DFT results

With r2SCAN+rVV10, we obtain for AlB2-type vanadium diboride (#191) an average volume per atom of 7.7 A^3/atom. When it is measured, the volume is 7.82 Å³/atom (diffraction).

Calculations on Na₇Lu₈AgS₁₆ (#166) with HSE06 yield an average volume per atom of 21.7 A^3/atom.

With r²SCAN, we obtain for Lu2Ir2Al (Immm) an average volume per atom of 19.1 A^3/atom.

With r2SCAN+rVV10, we obtain for La₂AsSe (#123) an average volume per atom of 28.7 A^3/atom.

Calculations on zinc-blende InP (F-43m) with HSE06+D3 yield an average volume per atom of 24.8 A^3/atom. Experiment gives it a volume of 25.27 Å³/atom (diffraction).

Calculations on BiGa₁₅N₁₆ (#156) with r2SCANh yield an average volume per atom of 11.8 A^3/atom.

Calculations on Ba₂AuO₂Br (#166) with r2SCAN+rVV10 yield an average volume per atom of 26.6 A^3/atom.

With r²SCAN, we obtain for Mg₂₆ZnO₂₇ (#225) an average volume per atom of 9.2 A^3/atom.

With r²SCAN, we obtain for BaGaSiH (#156) an average volume per atom of 20.8 A^3/atom. Experimentally, it has a volume of 21.11 Å³/atom (diffraction).

With r2SCAN+rVV10, we obtain for Ti₃PbB (#221) an average volume per atom of 16.2 A^3/atom.

Calculations on RuSi₃₁ (#217) with r²SCAN yield an average volume per atom of 20.1 A^3/atom.

Calculations on Sr2CuO2Br (R-3m) with r2SCAN+rVV10 yield an average volume per atom of 21.9 A^3/atom. In experiments on it, the volume is 22.21 Å³/atom (diffraction).

Calculations on ScOs₃B₄ (#63) with r2SCAN+rVV10 yield an average volume per atom of 10.6 A^3/atom. Experimentally, ScOs3B4 (Cmcm) has a volume of 10.68 Å³/atom (diffraction).

Calculations on beryllium diboride (#63) with r2SCAN+rVV10 yield an average volume per atom of 7.7 A^3/atom.

Calculations on thallous phosphate (#173) with r²SCAN yield an average volume per atom of 20.0 A^3/atom.

With PBEsol, we obtain for Cu₂₆Pb (#225) an average volume per atom of 11.8 A^3/atom.

Calculations on Zn₁₆AsS₁₅ (#217) with r²SCAN yield an average volume per atom of 19.7 A^3/atom.

With r2SCAN+rVV10, we obtain for CaIr2Si2 (I4/mmm) an average volume per atom of 16.5 A^3/atom.

With r²SCAN, we obtain for TiSi₃₁ (#217) an average volume per atom of 20.5 A^3/atom.

Calculations on Na7Lu8PdS16 (C2/m) with HSE06 yield an average volume per atom of 21.6 A^3/atom.

Calculations on BaAlGeH (#156) with r2SCAN+rVV10 yield an average volume per atom of 21.2 A^3/atom. Experiment gives BaAlGeH (P3m1) a volume of 21.32 Å³/atom (300 K, diffraction).

Calculations on LuGaCl (#164) with r2SCAN+rVV10 yield an average volume per atom of 22.7 A^3/atom.

Calculations on BaIr₂Ge₂ (#139) with r2SCAN+rVV10 yield an average volume per atom of 20.9 A^3/atom.

Calculations on Ca2MgIr2 (Immm) (no spin) with r²SCAN yield an average volume per atom of 21.4 A^3/atom.